Simulation summary

* alpha-lead(II) oxide [P4/nmm, No. 129], -1.5% biaxial strain in the (110) plane: LDA strain-induced change in total energy 2.620 meV per atom, mean in-plane stress σ∥ (positive = tensile) -1.498 GPa
* AuCuHgSnS4 [I-4, No. 82]: HSE06 electron effective mass m* 0.07 m_0
* KRbCdZn2Se4 [Cm], on the lattice of KRbMgZn2Se4: HSE06 computed bandgap 2.3 eV
* WC-type molybdenum phosphide, -1.5% biaxial strain in the (11-20) plane: PET-OMat-S (machine-learned potential) (remark: without LO-TO splitting) highest-frequency Γ mode without LO–TO splitting 416 cm-1 [lab value: unstrained MoP (P-6m2): highest zone-centre phonon 409 cm⁻¹ (single crystal, Raman at room temperature)]
* AgCuTl2S4 [I-42m, No. 121], +2.4% biaxial strain in the (001) plane: HSE06 average volume per atom 24 Å³ per atom
* KNa2Sb [R3m, No. 160]: PET-MAD-S 1.6 (machine-learned potential) (remark: without LO-TO splitting) highest-frequency Γ mode without LO–TO splitting 196 cm-1
* CdGa2SiN4 [I-42m, No. 121], at 10 GPa: PBEsol frequency of the lowest Γ-point optical mode (negative values denote imaginary frequencies) 146.5 cm-1
* La3LuO6 [P3m1, No. 156], +2.4% uniaxial strain along [0001]: PBEsol low-frequency dielectric constant 26
* K2AgSb [Cmcm, No. 63]: B3PW91 computed minimum direct band gap 2.395 eV
* Y2O2Se [P-3m1]: HSE06+BSE n_BSE(589 nm) 2.362
* Mg2Cd2ZnTe5 [I-4m2]: r²SCAN enthalpy of formation -0.7 eV per atom
* CsRbSr2As2 [P4mm, No. 99]: vdW-DF3-opt1 enthalpy of formation -0.9 eV per atom